Calculated properties

Crystal & Space group & System & Functional & Remark & Result & experiment \\
\hline
TiPd2Ag4 intermetallic & #12 & at a pressure of 20 GPa & EAM (force field) & - & volume per atom 14.7 A^3/atom & - \\
ordered ZnW0.5Mo0.5N2 & #187 & - & AM05 & - & volume per atom 9.7 A^3/atom & - \\
titanium tantalum vanadium carbide Ti2TaV3C4 & #164 & - & WC & - & magnetization M 0.18 μB per atom & - \\
GeO3Si & #221 & at the lattice parameters of GeTiO3 & DFT (r2SCAN) & - & calculated direct gap Eg,dir 2.660 eV & - \\
Ba2Cd4Si3GeO14 & Pm & - & DFT (r2SCAN) & doubtful & mh* (harmonic average over directions) 3.914 m_0 & - \\
MoMnFeAl & F-43m & - & DFT (r2SCAN) & - & c44 143.9 GPa; νH 0.259; longitudinal sound velocity vl (polycrystalline) 7.445 km/s; polycrystalline transverse sound velocity 4.247 km/s; elastic-constant Debye temperature TD 607.1 K & - \\
Ga4AlBP4Sb2 & Cm & - & DFT (PBEsol) & - & conduction-band effective mass 0.26 m_0 & - \\
hexagonal GaTe & - & at a pressure of 2 GPa & rev-vdW-DF2 & - & volume per atom 28.8 A^3/atom & GaTe (C2/m) at ambient pressure: volume 29.94 Å³/atom (diffraction) \\
tin sulfide SnS & #186 & - & DFT (PBEsol) & - & D_calc 4.238 g/cm^3; mean NN distance 2.745 angstrom; lattice constant a 4.842 angstrom; unit cell dimension c 5.819 angstrom; smallest separation between any tin atom and another atom 2.745 angstrom & SnS (Pnma): density 5.08 g/cm³ (288 to 298 K) \\
LaY2Co2B2C3 & I4/mmm & - & DFT (r2SCAN) & - & magnetization M 0.11 μB per atom & - \\
cesium iron oxide Cs3FeO4 & #139 & - & MACE-MPA-0 (machine-learned potential) & - & c44 8.15 GPa; νH 0.345; longitudinal sound velocity vl (polycrystalline) 2.842 km/s; polycrystalline transverse sound velocity 1.381 km/s; elastic-constant Debye temperature TD 162.2 K & - \\
ordered Ga0.875Al0.125Te0.125Se0.875 & #156 & at a pressure of 4 GPa & GW (G0W0@r2SCAN) & - & calculated direct gap Eg,dir 2.071 eV & - \\
C4H3BrN2 & P21/c & at 2 GPa & r2SCAN+D3(BJ) & without LO-TO splitting & highest Γ-point phonon frequency 3195 cm^-1 & - \\
ordered MgZr0.5Ti0.5O3 & #146 & under biaxial strain of +2% in the (11-20) plane & DFT (r2SCAN) & - & energy at which optical absorption first reaches 10 per micrometre 4.170 eV; optical reflectance for 589 nm light 13.93 %; n at 589 nm 2.191; 589 nm extinction coefficient 0.000; n at 193 nm 2.287; 193 nm extinction coefficient 1.146 & - \\
Sc4AgGa2In intermetallic & #166 & - & MACE-MPA-0 (machine-learned potential) & - & volume per atom 20.3 A^3/atom & - \\
lanthanum thallium selenide LaTlSe2 & #166 & - & WC & - & conduction-band effective mass 1.35 m_0 & - \\
TiCo2Sn intermetallic & #123 & under biaxial strain of +1% in the (001) plane & DFT (PBEsol) & - & magnetization M 0.37 μB per atom & unstrained TiCo2Sn (Fm-3m): saturation moment per atom 0.5 μB (low temperature compared to Tc, SQUID magnetometry) \\
MgZrO3 & P4mm & - & GW (G0W0@PBE) & - & calculated energy gap 3.61 eV & - \\
Hf3Pd2Al3 intermetallic & #189 & - & PET-MAD-S 1.6 (machine-learned potential) & - & K0 126 GPa & - \\
rhombohedral perovskite KNbO3 & - & - & r2SCAN+D3(BJ)-ATM & - & formation energy from the elements -2.81 eV/atom & KNbO3 (orthorhombic perovskite, Amm2): formation enthalpy -1336 kJ/mol, or -2.769 eV/atom (powder, 298 K, oxide melt solution calorimetry with thermochemical cycle) \\
Pd3PtCu4 intermetallic & #123 & P4/mmm ordered phase, 33% dissimilar pairs & vdW-DF-cx & - & N(E) within ~0.4 eV of EF 1.111 states/eV per atom & - \\
CsUF6 & R-3 & - & DFT (PBEsol) & - & c44 3.07 GPa; largest single-site spin moment (m_max) 1.068 μB; νH 0.257; longitudinal sound velocity vl (polycrystalline) 1.910 km/s; polycrystalline transverse sound velocity 1.093 km/s; elastic-constant Debye temperature TD 134.6 K & - \\
sodium chromium oxide Na2CrO4 & #148 & under biaxial strain of -0.5% in the (0001) plane & PET-OMat-S (machine-learned potential) & - & volume per atom 16.2 A^3/atom & unstrained Na2CrO4 (Cmcm): volume 13.84 Å³/atom (diffraction) \\
potassium barium platinum oxide K2BaPtO4 & #119 & under biaxial strain of -1% in the (001) plane & DFT (r2SCAN) & - & strain component in the direction normal to (001) 0.713 % & - \\